## Ca2CuO3 [Immm, No. 71]
r2SCAN results
a: 3.255 Å
length of lattice vector b: 3.793 Å
c: 12.14 Å
volumetric mass density: 4.247 g/cm³
⟨d_NN⟩: 2.052 Å
average distance from O to the nearest atom: 1.927 Å
experiment: a = 3.259, b = 3.779, c = 12.239 Å (diffraction, on the paper's own axes), density 4.28 g/cm³ (single crystal, directly measured density)

## Sc2SiTe(10-10) slab [R-3m, No. 166], film thickness 6.8 Å
r2SCAN results
specific surface energy: 1.00 J m-2

## VW8Mo4 [R-3m], (10-11) surface, 11.4 Å film
r2SCAN results
specific surface energy: 3.73 J m-2

## Mg3Ru [I4/mmm, No. 139], V_Mg^{0} (site 3 of 3), in the ruthenium-rich limit, using a cell of 32 atoms
PET-OMAD-S (machine-learned potential) results
E_form: 1.07 eV

## Ni6AgS8 [R-3], neutral S interstitial, 30-atom cell
r2SCAN results
maximum displacement of a host atom from its unrelaxed position: 1.438 Å

## Co5Pt6Ni [Immm, No. 71], Ni_Co^{0} (site 2 of 3), supercell of 36 atoms
PBEsol results
N(E) within ~0.4 eV of E_F: 1.200 states/eV per atom
spin polarization near the Fermi level: -48.57 %
net spin magnetic moment per cell: 35.45 μB
largest local spin magnetic moment μ_spin: 1.886 μB

## LiCaCl3 [R3c, No. 161], Y_Ca, substituted fraction x = 1/6
HSE06 results
calculated widest band gap in the vicinity of the Fermi level: 5.772 eV
calculated HOMO-LUMO gap: 1.198 eV
net spin magnetic moment per cell: 1 μB
largest local spin magnetic moment μ_spin: 0.527 μB

## Ru3B [Cmcm]
PET-OMAD-S (machine-learned potential) results
mean atomic volume: 11.5 Å³/atom

## In7P2As2Sb3 [P1, No. 1], V_In^{0} (site 1 of 7), 28 atoms per supercell, pure elements as reference
MS-B86bl results
remark: doubtful: it includes the strain energy of another functional's geometry
E_form: 2.89 eV

## Mg6Nb4O15F [Cm, No. 8]
GW (G₀W₀@r2SCAN) results
calculated HOMO-LUMO gap: 3.140 eV

## GeSi4 [I4_1/a, No. 88], As_Ge, substituted fraction x = 1/8
r2SCAN results
a: 8.667 Å
c: 5.474 Å
mean dopant-site bond length (CN = 4): 2.436 Å
change in average atomic volume: -0.239 %

## Cs2PbBr4(100) slab [C2/m, No. 12], film thickness 12.5 Å
HISS+SOC results
calculated bandgap energy: 3.62 eV

## WC-type MoN [P-6m2], Sb substituting for Mo, 25% Sb
r2SCAN results
N(E) within ~0.4 eV of E_F: 0.420 states/eV per atom

## ZrTiC2(11-20) slab [R-3m, No. 166], film thickness 6.4 Å
r2SCAN+rVV10 results
work function φ: 3.40 eV

## HfTi2Se6 [P-31m, No. 162], sheet, thickness of 2 layers
HSEsol results
remark: doubtful: this k-mesh is coarse for a metal
ionization energy: 5.65 eV

## Cu2ICl [P-4m2]
SevenNet-0 (machine-learned potential) results
maximum zone-centre vibrational frequency of the computational cell: 200.2 1/cm